Calculated properties

[DFT-PBEsol] ordered NbAs0.125P0.875 (P1), neutral Nb monovacancy (site 1 of 5), 32-atom cell, from the pure elements: defect formation energy = 4.57 eV
[DFT-HSE06] YCo2Ge2 (Cmme), Al substituting for Co (5-fold site), 1 in 12: density of states within about 0.4 eV of the Fermi energy = 0.377 states/eV per atom
[DFT-r2SCAN] Mg2C3 (C2/m), Sb substituting for Mg, 1 in 24: cell length a = 4.782 Å, lattice constant b = 4.707 Å, c-axis lattice parameter = 5.121 Å, avg. dopant–NN distance (6 neighbors) = 2.518 Å, change in average atomic volume = 2.339 %
[optB88-vdW] Li3TaO4 (C2/m), neutral O vacancy (next to 5 Li and 1 Ta), 48-atom cell, from the pure elements (remark: doubtful: it includes the strain energy of another functional's geometry): defect formation energy = 6.23 eV
[DFT-HSE06] titanium rhodium arsenide TiRhAs (P-62m), (10-10) slab, 11.1 Å film (remark: doubtful: it includes the strain energy of another functional's geometry): γ_surf = 2.08 J m-2
[r2SCAN+D3(BJ)] potassium calcium arsenide KCaAs (P4/nmm), (100) slab, 5.1 Å film: ionisation energy = 2.57 eV
[DFT-r2SCAN] MgLaSn (P31m), neutral Sn interstitial, 27-atom cell: maximum host-atom displacement = 1.788 Å
[DFT-PBEsol] Fe2Pt3Ni3 intermetallic (Pmmm): density of states within about 0.4 eV of the Fermi energy = 0.959 states/eV per atom, spin polarization near the Fermi level = -50.33 %, maximum spin magnetic moment on a single atom = 3.095 Bohr magnetons
[DFT-r2SCAN] SrPtZn intermetallic (P-6m2), (11-20) slab, 6.5 Å film: nearest-neighbor distance averaged over all atoms = 2.694 Å, slab thickness between the outermost nuclei = 4.275 Å, minimum distance between any two atoms = 2.416 Å
[DFT-HSE06] ordered W0.75Mo0.25Ge0.25Si1.75 (Imm2), Nb dopant on a W site (next to 1 Ge and 9 Si), 1 in 9 (remark: doubtful: it includes the strain energy of another functional's geometry): substitutional energy = -0.48 eV
[r2SCAN+rVV10] NiAgCu2 (I4/mmm), (100) surface, 3.7 Å film (remark: doubtful): work function Φ = 4.55 eV
[GW (G0W0@r2SCAN)] lithium zinc silicide Li2ZnSi (F-43m): calculated largest gap near EF = 0.512 eV, calculated HOMO-LUMO gap = 0.512 eV
[HISS] SrCuSF (P4/nmm): calculated E_gap = 3.40 eV; vs measured: band gap = 3.1 eV
[HSEsol] BaNi2Ga2 (I4/mmm), (100) surface, 6.2 Å film: calculated E_gap = 0.00 eV
[DFT-r2SCAN] barium strontium zinc arsenide BaSrZnAs2 (Cmc2_1), Al dopant on a Zn site, 1 in 6: cell length a = 4.456 Å, lattice constant b = 17.15 Å, c-axis lattice parameter = 7.592 Å, avg. dopant–NN distance (4 neighbors) = 2.597 Å, change in average atomic volume = 0.453 %
[LAK] wolframite-type magnesium tungsten oxide: calculated minimum direct band gap = 3.853 eV; vs measured: optical gap = 4.17 eV (at an unstated temperature, by ultraviolet–visible spectroscopy, on a sample made by solid-state reaction)